formula, space group, case, method, remark, result, experiment
AgCuAuI4, I-4, -, vdW-DF3-opt2, -, calculated Eg 0.00 eV, -
Ag5Pd5Sn2, Pmma, 2 + 2 superlattice, DFT-PBEsol, -, V/N 16.4 A^3/atom, -
TiTaBi, P4/nmm, -, SevenNet-0 (machine-learned potential), -, modulus of rigidity (Hill average) 37.22 GPa; Young's modulus (Voigt–Reuss–Hill average) 100.3 GPa; second-order elastic constant C11 151.6 GPa; second-order elastic constant C12 91.41 GPa; second-order elastic constant C13 89.97 GPa; second-order elastic constant C33 144.8 GPa, -
cubic vanadium monocarbide, -, -, hybrid DFT (HSE06), -, DOS near EF (about ±0.4 eV) 0.406 states/eV per atom, -
Fe3Co2Ir2Cu, P4/mmm, 2 + 2 superlattice, DFT-PBEsol, doubtful, DOS near EF (about ±0.4 eV) 0.966 states/eV per atom, -
LiCoIrSi, P3m1, 3 + 3 superlattice, r2SCAN+rVV10, -, DOS near EF (about ±0.4 eV) 0.400 states/eV per atom, -
ordered Ti3Te0.5S0.5, C2/m, 2 + 2 superlattice, DFT (r2SCAN), -, average distance d_avg from S to the 9 nearest atoms 2.567 Å; average distance d_avg from Te to the 9 nearest atoms 2.738 Å, -
CoNi3Se2S2, Cmm2, 1 + 1 superlattice, r2SCAN+rVV10, -, magnetic moment 0.18 Bohr magnetons per atom, -
PrSCl, P4/nmm, -, hybrid DFT (HSE06), -, largest local spin magnetic moment μ_spin 1.905 μB, -
post-perovskite MgGeO3, Cmcm, -, DFT (LDA), -, V/N 8.9 A^3/atom, "MgGeO3 (C2/c): volume 10.88 Å³/atom (293 K, diffraction)"
fergusonite lutetium niobate, -, -, hybrid DFT (HSE06), -, hole effective mass (harmonic mean over directions) 1.687 m₀, -
FeCo4Pd3, I4/mmm, -, PBEsol+DMFT, -, calculated Eg 0.00 eV, -